First-principles data

PBE predicts that laffittite (HgAgAsS3) (-1% biaxial strain in the (001) plane) has a mean electron mass of 0.58 electron masses.
As measured, MoFeBa2O6 (Fm-3m) has a saturation moment per atom of 0.36 μB (powder, SQUID magnetometry). PBEsol predicts that tetragonal MoFeBa2O6 in P4/mmm (P4/mmm order with 33% unlike pairs) has a net moment of 0.37 μB per atom.
PBEsol gives monoclinic CoFeK2Se4 in C2 (+2.4% biaxial strain in the (001) plane) a density of states within about 0.2 eV of the Fermi level of 0.490 states/eV per atom, a spin polarisation near the Fermi level of 87.40 % and a largest spin moment on one atom of 2.700 μB.
rev-vdW-DF2 gives trigonal GaGe2InTe5 in P3m1 (on the lattice of ScGe2InTe5) a mean distance to the nearest neighbour of 2.897 Å and a mean distance from the Ga site to its 6 nearest neighbours of 2.961 Å.